Compound & Space group & System & experiment & Method & Remark & Result \\
\hline
USb$_2$ (uranium diantimonide) & P4/nmm & - & ordered moment 1.9 μB (single crystal, for U, elastic neutron scattering) & MS0 & - & average DOS within approximately ±0.4 eV of the Fermi level 2.062 states/eV per atom; highest spin magnetic moment among all atomic sites 1.947 μ_B \\
Ta$_7$Mo & P-1 & neutral Ta antisite on the Mo site, 32-atom cell & - & PBEsol & - & average DOS within approximately ±0.4 eV of the Fermi level 1.217 states/eV per atom \\
Mo3ReS6Te2 & P1 & I substituting for S (site 6 of 6), 1 in 12 & - & OFR2 & - & average DOS within approximately ±0.4 eV of the Fermi level 0.254 states/eV per atom \\
Ti$_7$Al$_6$ & R-3m & - & - & PBEsol & - & average DOS within approximately ±0.4 eV of the Fermi level 0.850 states/eV per atom \\
B$_3$N$_2$As & P3m1 & neutral N interstitial, 48-atom cell & - & PBEsol & - & average DOS within approximately ±0.4 eV of the Fermi level 0.087 states/eV per atom \\
ScRhPtSn & I-4m2 & Fe substituting for Rh, 1 in 8 & - & HISS & - & average DOS within approximately ±0.4 eV of the Fermi level 0.215 states/eV per atom \\
Ba4Ga3Ge & Pmm2 & - & - & PBEsol & - & average DOS within approximately ±0.4 eV of the Fermi level 0.911 states/eV per atom \\
TiRhAs & Pnma & Ti-site Zr, 12.5% Zr & - & PBEsol & doubtful: the average over energy may be far from the value at the Fermi level itself, and can even change the other way & average DOS within approximately ±0.4 eV of the Fermi level 0.452 states/eV per atom \\
Ni$_2$In$_2$Bi & P3m1 & Bi-site Pb, 1 in 6 & - & AM05 & - & average DOS within approximately ±0.4 eV of the Fermi level 0.493 states/eV per atom \\
MgLaNi$_2$Si$_2$ & C2/m & Ni-site Fe, 1 in 8 & - & r2SCAN+rVV10 & - & average DOS within approximately ±0.4 eV of the Fermi level 0.554 states/eV per atom; spin polarization around the Fermi energy 2.78 %; net spin magnetic moment per cell 1.882 μ_B; highest spin magnetic moment among all atomic sites 2.187 μ_B \\
CuAl2-type iron digermanide & - & Fe-site Zn, 1 in 8 & - & HSE06 & - & average DOS within approximately ±0.4 eV of the Fermi level 0.302 states/eV per atom; spin polarization around the Fermi energy 10.34 %; net spin magnetic moment per cell 15.17 μ_B; highest spin magnetic moment among all atomic sites 2.937 μ_B \\
CrIr$_2$Zn & P4/mmm & neutral missing Ir atom, 32-atom cell & - & HSE03 & - & average DOS within approximately ±0.4 eV of the Fermi level 0.535 states/eV per atom \\
Mn$_2$CoSn & F-43m & - & - & HSE06 & doubtful: the run may have ended in a false, metastable or unconverged electronic or spin state & average DOS within approximately ±0.4 eV of the Fermi level 0.459 states/eV per atom; spin polarization around the Fermi energy -45.13 %; highest spin magnetic moment among all atomic sites 4.041 μ_B \\
Sc$_3$SiTe$_2$ & C2/m & - & - & HSE06 & - & average DOS within approximately ±0.4 eV of the Fermi level 0.340 states/eV per atom \\
HfAuAg & P4/nmm & Au-site Ni, 1 in 8 & - & HSE06 & - & average DOS within approximately ±0.4 eV of the Fermi level 0.348 states/eV per atom \\
Ca2Cu6P5 & I4/mmm & - & - & r2SCAN & - & average DOS within approximately ±0.4 eV of the Fermi level 0.179 states/eV per atom \\
HfNi$_2$Si$_2$ & I4/mmm & Ni-site Cd, 1 in 10 & - & PBEsol & - & average DOS within approximately ±0.4 eV of the Fermi level 0.465 states/eV per atom \\
NiSe (nickel(II) selenide) & R-3m & Ni-site Cu, 1 in 14 & - & r2SCAN+D3(BJ) & - & average DOS within approximately ±0.4 eV of the Fermi level 0.733 states/eV per atom \\
Ba$_8$Sb$_5$Te & I-4 & neutral Te antisite on the Sb site (site 1 of 2), 28-atom cell & - & OFR2 & doubtful: the average over energy may be far from the value at the Fermi level itself, and can even change the other way & average DOS within approximately ±0.4 eV of the Fermi level 0.640 states/eV per atom \\
CaRh$_2$Si$_2$ & I4/mmm & - & - & MS-B86bl & - & average DOS within approximately ±0.4 eV of the Fermi level 0.326 states/eV per atom \\
Rh2Al5 & P63/mmc & Zn substituting for Al (next to 8 Al and 4 Rh), 1 in 20 & - & HSE12s & - & average DOS within approximately ±0.4 eV of the Fermi level 0.191 states/eV per atom \\
Sr$_2$CaNbO$_6$ & P2$_1$/c & neutral missing O atom (site 1 of 3), 40-atom cell & - & HSE06 & - & average DOS within approximately ±0.4 eV of the Fermi level 0.563 states/eV per atom \\
Ag3CuAl2 & P3m1 & Zn substituting for Al (site 2 of 2), 1 in 8 & - & r2SCAN & - & average DOS within approximately ±0.4 eV of the Fermi level 0.254 states/eV per atom \\
Cd5STe2Se2 & C2/m & - & - & r2SCAN & - & average DOS within approximately ±0.4 eV of the Fermi level 0.246 states/eV per atom \\
PdAl2 & Fm-3m & Pb substituting for Al, 1 in 32 & - & LDA & doubtful & average DOS within approximately ±0.4 eV of the Fermi level 0.334 states/eV per atom \\
Ca$_2$Pt$_3$Cu & R-3m & Cu-site Co, 1 in 4 & - & PBEsol & - & average DOS within approximately ±0.4 eV of the Fermi level 0.574 states/eV per atom; spin polarization around the Fermi energy -11.23 %; net spin magnetic moment per cell 2.102 μ_B; highest spin magnetic moment among all atomic sites 1.531 μ_B \\
V2Al & I4/mmm & - & - & vdW-DF-cx & - & average DOS within approximately ±0.4 eV of the Fermi level 0.991 states/eV per atom \\
CuInTe$_2$ (copper indium telluride) & R3m & neutral Cu antisite on the In site, 28-atom cell & - & HSE06 & - & average DOS within approximately ±0.4 eV of the Fermi level 0.217 states/eV per atom \\
IrAl$_6$Si$_2$ & P31m & - & - & rev-vdW-DF2 & - & average DOS within approximately ±0.4 eV of the Fermi level 0.238 states/eV per atom \\
MgPt$_5$P & P4/mmm & P-site Sb, 1 in 4 & - & PBEsol & - & average DOS within approximately ±0.4 eV of the Fermi level 0.431 states/eV per atom \\
Mo$_4$MnB$_2$Si & Fmmm & - & - & HSE06 & not the ground state & average DOS within approximately ±0.4 eV of the Fermi level 0.389 states/eV per atom; spin polarization around the Fermi energy 23.35 %; highest spin magnetic moment among all atomic sites 3.333 μ_B \\
SrCa$_8$Mg$_4$ & I4/mmm & Ca-site Ba (12-fold site), 12.5% Ba & - & rMS-RPBEl & - & average DOS within approximately ±0.4 eV of the Fermi level 0.983 states/eV per atom \\